Q: What does GFN1-xTB (tight binding) give for Ga3PAs2 (P3m1)?
A: The volume is 24 Å³/atom.

Task: estimate the DFT (PBE) result for W3MoO12 (P4) (-3% uniaxial strain along [001]).
Answer: volume 14 Å³/atom

Task: estimate the WC result for Li<sub>3</sub>Sb (P4/mmm).
Answer: density of states within about 0.2 eV of the Fermi level 0.461 states/eV per atom and mean Fermi velocity 5.451 10⁵ m/s

Task: estimate the DFT (PBEsol) result for Mg<sub>4</sub>In<sub>2</sub>SbAs (P4/mmm) (remark: doubtful).
Answer: density of states within about 0.2 eV of the Fermi level 0.443 states/eV per atom

Q: What does MACE-MPA-0 (machine-learned potential) give for fluorite-type PtAl2 (Fm-3m) (+1% biaxial strain in the (001) plane)?
A: The volume is 18 Å³/atom.
In experiments on unstrained PtAl2 (Fm-3m), the volume is 17.20 Å³/atom (diffraction).

Q: What does PBE+D3(BJ) give for Al<sub>4</sub>Te<sub>2</sub>SeS (P3m1) (under an applied pressure of 8 GPa)?
A: The theoretical band gap is 0.4 eV.

Q: What does DFT (PBEsol) give for GeSi<sub>3</sub>O<sub>8</sub> (C2) (under uniaxial strain of -2.4% in the [100] direction) (remark: doubtful)?
A: The hole mass (harmonic mean over directions) is 2.420 m_e.

Task: estimate the DFT (PBEsol) result for Pt<sub>3</sub>Ni<sub>3</sub>Sn<sub>2</sub> (P-4m2) (fixed Pt<sub>3</sub>Ni<sub>3</sub>Pb<sub>2</sub> cell).
Answer: theoretical band gap 0.0 eV